We ran r²SCAN+rVV10 on the (031) surface of Ta5CuBiAg5Cs12Te20Se4 (F222) and found that its surface energy σ is 0.2 J m⁻².
We ran RPBE on the (001) surface of Ru2TiAl (Pmma) and found that its non-dissociative CO adsorption energy with the RPBE functional is -1.79 eV.
We ran r²SCAN on Pt6Ni5 (P1) and found that its magnetic moment is 0.6 μB/atom.
We ran r²SCAN+rVV10 on SnSr3F2 (Cmcm) and found that its shear modulus of elasticity is 22 GPa and its elastic modulus is 56 GPa.
When ilmenite-type lithium metaarsenate is calculated with r²SCAN+rVV10, the volume is 9 Å^3/atom. In experiments on it, the volume is 9.48 Å³/atom (diffraction).
When K2Mo2O7 (potassium dimolybdate) (C2/m) is calculated with r²SCAN, the K0 is 22 GPa.
When Sn4Sr2Ba3O13 (Cmcm) is calculated with r²SCAN+rVV10, the volumetric mass density is 6.74 g/cm³, the E_compound − E_competing phases is 1 meV/atom and the atomization energy per atom is 5.40 eV atom⁻¹.
We ran r²SCAN on the (10-10) surface of Nb2ZrN3 (P6_3/mmc) and found that its r2SCAN molecular adsorption energy of N2 is -1.83 eV.
When Ac3O4 (I-43d) is calculated with r²SCAN, the maximum local magnetic moment is 0.06 μB, the magnetisation μ0M is 0.09 T and the unsigned degree of spin polarisation at EF is 68 %.
We ran r²SCAN+rVV10 on Ra2N (P6_3mc) and found that its volumetric mass density is 6.77 g/cm³, its E_compound − E_competing phases is -52 meV/atom, its atomization energy per atom is 3.14 eV atom⁻¹ and its N(EF) is 0.51 per eV per atom.
When takedaite (calcium orthoborate) is calculated with an estimate of Ce³⁺'s light (PBEsol ΔSCF and a learned potential's force constants, scaled to measurement), the estimated photon energy of 5d → 4f emission from trivalent cerium is 3.18 eV.
We ran GGA-PBEsol on Nb6Zr20CaN27 (Fm-3m) and found that its volume is 12 Å^3/atom.
When AgY4Na3Se2S6 (R-3m) is calculated with HSE06, the computed E_gap is 2.9 eV.
We ran r²SCAN on the (0001) surface of InScB (P-3m1) and found that its E_vac − EF is 4.4 eV.
When the (0001) surface of Pd6B (R-3) is calculated with r²SCAN, the ΔE_H* (r2SCAN) is -0.50 eV, the ΔE_O* (r2SCAN) is 1.38 eV and the E_ads(H) − E_ads(O) (r2SCAN) is -1.88 eV.
When the (011) surface of CuLu2LiSe4 (P2_1/c) is calculated with r²SCAN, the valence band maximum below the vacuum level is 4.9 eV.
We ran r²SCAN+U+rVV10 on the (110) surface of CuSiO3 (copper metasilicate) (P4/m) and found that its surface energy σ is 0.2 J m⁻².
We ran HSE06 on Mg5Cr7O16 (C2221) and found that its computed direct band gap is 0.77 eV.
We ran DD-r²SCANH with spin-orbit coupling on CdMgSrP2 (P2_1/m) and found that its DD-r²SCANH direct–fundamental gap difference Eg,dir − Eg is 0.09 eV.
We ran the study of adsorption in HSE06+D4 (starting from r²SCAN's structures) on the (001) surface of BaAl2ThO6 (P-1) and found that its energy change on fluorine adsorption using the HSE06 hybrid functional with Grimme's D4 dispersion is 2.26 eV.
We ran r²SCAN+U+rVV10 on CuCa2O2I2 (P4/mnc) and found that its magnetic moment is 0.0 μB/atom.
We ran r²SCAN on ScCoGe (I4/mmm) and found that its K0 is 107 GPa.
We ran HSE06 on Ra2Nb2O7 (Cmc21) and found that its computed E_gap is 4.4 eV.
We ran r²SCAN+rVV10 on Tl3SbSe4 (I-43m) and found that its volume is 30 Å^3/atom.